First-principles data

When Ag2 Mg1 Se4 Sn1 (P-42m) is calculated with r2SCAN+D3(BJ)-ATM, the volume is 27.0 Å^3/atom.
We ran r2SCAN-L on Br1 F2 Rb1 (R-3m) and found that its volume is 26.7 Å^3/atom.
We ran r2SCAN on ordered In1.5Ga0.5S3 (R3) and found that its volume is 21.2 Å^3/atom.
When Ti2NbCuAl4 (Pmmm) is calculated with r2SCAN, the volume is 15.4 Å^3/atom.
We ran r2SCAN on VO2 (Fm-3m) and found that its volume is 8.7 Å^3/atom. In the lab, VO2 (P21/c) shows a volume of 9.84 Å³/atom (diffraction).
When Al1 Ni3 (Fm-3m) is calculated with HSE06, the volume is 11.0 Å^3/atom.
We ran HSE06 on Ag2 Ba1 O2 (I41/amd) and found that its volume is 18.8 Å^3/atom.
When Cl2 Pb1 (P21/m) (+0.5% biaxial strain in the (100) plane) is calculated with vdW-DF2, the volume is 32.3 Å^3/atom. When unstrained Cl2 Pb1 (Pnma) is measured, the volume is 25.91 Å³/atom (diffraction).
When ZnN6 (P21/c) is calculated with CHGNet 0.3.0+D3(BJ) (machine-learned potential), the volume is 12.8 Å^3/atom.
When CsRbIn2Br6 (Cm) is calculated with PBEsol, the volume is 41.8 Å^3/atom.
When Na2GeBr2Cl2 (Cmmm) (+1% uniaxial strain along [010]) is calculated with r2SCAN, the volume is 27.0 Å^3/atom.
When Ba2 Hf1 Rh2 Sb4 Ti1 (C222) is calculated with PET-OMAD-S (machine-learned potential), the volume is 25.6 Å^3/atom.